Simulation summary

| formula | symmetry | method | remark | result | experimental value |
|---|---|---|---|---|---|
| cubic Ce6Pd16Al7 | #225 | DFT-r2SCAN | the magnetic order is undecided | site magnetic moment (max.) 0.84 μ_B; magnetization 0.00 T; unsigned degree of spin polarisation at E_F 0.00 %; energy of the lowest non-ferromagnetic order relative to the ferromagnetic state -1 meV per magnetic atom | - |
| orthorhombic CaFe6Al6 | #71 | DFT-r2SCAN | - | site magnetic moment (max.) 2.31 μ_B; magnetization 0.75 T; unsigned degree of spin polarisation at E_F 8 %; energy of the lowest non-ferromagnetic order relative to the ferromagnetic state 11 meV per magnetic atom | - |
| CaGdTl2 | Fm-3m | DFT-r2SCAN | - | site magnetic moment (max.) 7.21 μ_B; magnetization 0.00 T; unsigned degree of spin polarisation at E_F 0.00 %; energy of the lowest non-ferromagnetic order relative to the ferromagnetic state -19 meV per magnetic atom | - |
| monoclinic Co3Mn4O14 | #9 | r²SCAN+U | the magnetic order is undecided | site magnetic moment (max.) 2.67 μ_B; magnetization 0.64 T; energy of the lowest non-ferromagnetic order relative to the ferromagnetic state 0.0 meV per magnetic atom | - |
| Y2ZrC2 | P-3m1 | DFT-r2SCAN | the magnetic order is undecided | site magnetic moment (max.) 0.03 μ_B; magnetization 0.05 T; unsigned degree of spin polarisation at E_F 14 % | - |
| cubic Co3FeN4 | #215 | DFT-r2SCAN | the magnetic order is undecided | site magnetic moment (max.) 0.94 μ_B; magnetization 0.30 T; unsigned degree of spin polarisation at E_F 40 % | - |
| monoclinic LiLa2MoO6 | #14 | r²SCAN+U | - | site magnetic moment (max.) 0.51 μ_B; magnetization 0.09 T; energy of the lowest non-ferromagnetic order relative to the ferromagnetic state 1 meV per magnetic atom | - |
| inverse Heusler Fe2CoSi | #216 | DFT-r2SCAN | - | site magnetic moment (max.) 2.81 μ_B; magnetization 1.42 T; unsigned degree of spin polarisation at E_F 15 %; energy of the lowest non-ferromagnetic order relative to the ferromagnetic state 127 meV per magnetic atom | saturation moment per atom 1.3 μB (polycrystal, 1.8 K, SQUID magnetometry) |
| BC9N2 | Cm | r²SCAN+U+rVV10 | - | site magnetic moment (max.) 0.08 μ_B; magnetization 0.01 T; unsigned degree of spin polarisation at E_F 12 % | - |
| tetragonal Mg5Cd2NiO8 | #123 | r²SCAN+U | - | site magnetic moment (max.) 1.65 μ_B; magnetization 0.00 T; energy of the lowest non-ferromagnetic order relative to the ferromagnetic state -82 meV per magnetic atom | - |
| triclinic Mn3H13P7O17 | #1 | r²SCAN+U+rVV10 | the magnetic order is undecided | site magnetic moment (max.) 4.29 μ_B; magnetization 0.00 T; energy of the lowest non-ferromagnetic order relative to the ferromagnetic state -2 meV per magnetic atom | - |
| triclinic LiBa6CaLa6NiW6O36 | #1 | r²SCAN+U+rVV10 | the magnetic order is undecided | site magnetic moment (max.) 1.12 μ_B; magnetization 0.02 T; energy of the lowest non-ferromagnetic order relative to the ferromagnetic state 0.0 meV per magnetic atom | - |
| tetragonal MoMn7Sb4 | #99 | DFT-r2SCAN | the magnetic order is undecided | site magnetic moment (max.) 4.20 μ_B; magnetization 0.03 T; unsigned degree of spin polarisation at E_F 8 %; energy of the lowest non-ferromagnetic order relative to the ferromagnetic state -52 meV per magnetic atom | - |
| rhombohedral NiPt2Ag | #166 | DFT-r2SCAN | - | site magnetic moment (max.) 1.14 μ_B; magnetization 0.00 T; unsigned degree of spin polarisation at E_F 0.00 %; energy of the lowest non-ferromagnetic order relative to the ferromagnetic state -25.6 meV per magnetic atom | - |
| U4CN3 | R-3m | DFT-r2SCAN | the magnetic order is undecided | site magnetic moment (max.) 1.55 μ_B; magnetization 0.00 T; unsigned degree of spin polarisation at E_F 0.00 %; energy of the lowest non-ferromagnetic order relative to the ferromagnetic state -4 meV per magnetic atom | - |
| rhombohedral Ni29Ir2O32 | #166 | r²SCAN+U | - | site magnetic moment (max.) 1.68 μ_B; magnetization 0.04 T; energy of the lowest non-ferromagnetic order relative to the ferromagnetic state -100 meV per magnetic atom | - |
| orthorhombic YCo3Ga2 | #65 | DFT-r2SCAN | - | site magnetic moment (max.) 1.53 μ_B; magnetization 0.00 T; unsigned degree of spin polarisation at E_F 0.00 %; energy of the lowest non-ferromagnetic order relative to the ferromagnetic state -16 meV per magnetic atom | - |
| Mn4NiBi2 | I4/mcm | DFT-r2SCAN | - | site magnetic moment (max.) 3.82 μ_B; magnetization 1.38 T; unsigned degree of spin polarisation at E_F 99 %; energy of the lowest non-ferromagnetic order relative to the ferromagnetic state 58 meV per magnetic atom | - |
| EuMg3(BF4)8 | P-1 | r²SCAN+rVV10 | the magnetic order is undecided | site magnetic moment (max.) 6.75 μ_B; magnetization 0.16 T; energy of the lowest non-ferromagnetic order relative to the ferromagnetic state 0.0 meV per magnetic atom | - |
| tetragonal Ba4Ti8As8O3 | #123 | DFT-r2SCAN | - | site magnetic moment (max.) 0.39 μ_B; magnetization 0.00 T; unsigned degree of spin polarisation at E_F 0.00 %; energy of the lowest non-ferromagnetic order relative to the ferromagnetic state -4 meV per magnetic atom | - |
| trigonal ScHfCuAl3 | #164 | DFT-r2SCAN | - | site magnetic moment (max.) 0.32 μ_B; magnetization 0.00 T; unsigned degree of spin polarisation at E_F 0.00 %; energy of the lowest non-ferromagnetic order relative to the ferromagnetic state -16 meV per magnetic atom | - |
| Ca3Ho3MnBi2 | P-62m | DFT-r2SCAN | 4f moments left out | site magnetic moment (max.) 4.16 μ_B; magnetization 0.06 T; unsigned degree of spin polarisation at E_F 76 %; energy of the lowest non-ferromagnetic order relative to the ferromagnetic state 79 meV per magnetic atom | - |
| tetragonal Y6N7 | #123 | DFT-r2SCAN | the magnetic order is undecided | site magnetic moment (max.) 0.18 μ_B; magnetization 0.06 T; unsigned degree of spin polarisation at E_F 41 %; energy of the lowest non-ferromagnetic order relative to the ferromagnetic state 0.0 meV per magnetic atom | - |
| Na2ThIr4Si4 | I4/mmm | DFT-r2SCAN | the magnetic order is undecided | site magnetic moment (max.) 0.15 μ_B; magnetization 0.06 T; unsigned degree of spin polarisation at E_F 0.00 %; energy of the lowest non-ferromagnetic order relative to the ferromagnetic state 3 meV per magnetic atom | - |